Simulation summary

formula	space group	case	theory	result	experimental value
ZnNiCoZr	F-43m, No. 216	+0.5% uniaxial strain along [111]	r²SCAN	lowest optical phonon at the zone centre (negative if imaginary) 160.4 cm⁻¹	-
ordered Mg0.25Hg0.125Zn0.625Se	P3m1, No. 156	-	MGGAC	calculated smallest direct gap 1.784 eV	-
Co5Cr	P4/mmm, No. 123	-	GGA-PBEsol	net moment 1.09 μB/atom	-
zinc-blende BP	-	-1.2% uniaxial strain along [001]	PET-OMAD-S (machine-learned potential)	mean lattice thermal conductivity at 300 K 461.4 W/(m K); lattice thermal conductivity across the c axis at 300 K 467.8 W/(m K); lattice thermal conductivity along the c axis at 300 K 448.6 W/(m K); mean lattice thermal conductivity at 300 K with a single isotope of each element 512.4 W/(m K)	unstrained BP (F-43m): thermal conductivity = 350 W/(m K) (300 K); unstrained BP (zincblende, F-43m): thermal conductivity = 4.6 W/(cm K)